r²SCAN gives W2Mo (space group Fmmm) a reflectance at a wavelength of 450 nm of 54 %, a reflectance at a wavelength of 550 nm of 57 %, a reflectance at a wavelength of 633 nm of 56 % and a reflectance at a wavelength of 650 nm of 56 %.
r²SCAN predicts that MnFeIr2 (space group P4/mmm) has a volume-normalised absorption cross-section of a small spherical particle in water over 400–700 nm of 6.8 μm²/μm³ and a volume-normalised absorption cross-section of a small spherical particle in water over 700–1350 nm of 2.7 μm²/μm³.
r²SCAN gives Fe3Mn9Y (space group C2/m, No. 12) an average QTAIM atomic volume of Y of 15.5 Å3, an average QTAIM atomic volume of Mn of 14.4 Å3 and an average QTAIM atomic volume of Fe of 14.6 Å3.
r2SCAN+rVV10 predicts that chromium thiophosphate (space group C2/m, No. 12) has a valence-band density-of-states effective mass of 1.0 m_0, a valence-band effective DOS at room temperature of 2.6e+19 cm⁻³ and a separation of the two highest valence bands in the VBM spin channel of 0.40 eV.
r2SCAN+rVV10 gives C7H6FNO (space group P21/c) a hole eff. mass (6° from a) of 3.1 m_0, a hole effective mass along b of 17 m_0 and a m_h* (6° from c*) of 41 m_0.
r2SCAN+rVV10 gives C3H9N9O2 (space group P21) an electron density-of-states effective mass of 11 m_0, an effective DOS N_c (T = 300 K) of 8.8e+20 cm⁻³, an energy separation to the next conduction band of 0.00 eV, an effective mass of a hole (m*_h) of 18 m_0, a valence-band density-of-states effective mass of 15 m_0 and a valence-band effective DOS at room temperature of 1.4e+21 cm⁻³.
r²SCAN predicts that Ga2ScSr (space group P4/mmm, No. 123) has a resistivity–mean free path product along the worst axis of 25.7 ×10⁻¹⁶ Ω m².
r²SCAN predicts that AuFe2V2 (space group P4/mbm, No. 127) has a colour parameter L* of 80, an a* (CIELAB colour) of -1, a b* (CIELAB color) of 1 and a chroma in the CIE L*a*b* colour space of 1.
r²SCAN predicts that MnTlSeF2 (space group P4/mmm, No. 123) has a Tl-6s N(E_F) per eV per Tl atom of 0.20, a Tl-6p N(E_F) per eV per Tl atom of 0.062, a Mn-3d N(E_F) per eV per Mn atom of 0.28, a Se-4p N(E_F) per eV per Se atom of 0.37 and a F-2p N(E_F) per eV per F atom of 0.060.
HSE06 gives barium cobalt niobate (space group P-3m1, No. 164) a max. abs. magnetic moment per Co atom (within atomic spheres) of 2.66 Bohr magnetons. Experiment gives it an ordered moment of 1.02 μB (for Co, 0.244 K, neutron powder diffraction).
r²SCAN gives SnCuPtNi (space group F-43m, No. 216) a ħω_p (intraband, unscreened) of 7.01 eV, a lowest-energy plasmon of 13.29 eV, a Q_LSP (−ε′/ε″) at 633 nm of 0.15, a solar absorptance of an opaque sample of 37 %, a luminous transmittance T_lum for a 10 nm thin film of 36 % and an average interband ε₂ between 800 and 2500 nm of 8.5.
r²SCAN predicts that AgSc2La (space group P4/mmm, No. 123) has a distance between the nearest scandium and silver atoms of 2.97 Å and a first-neighbor distance r(La–La) of 3.49 Å.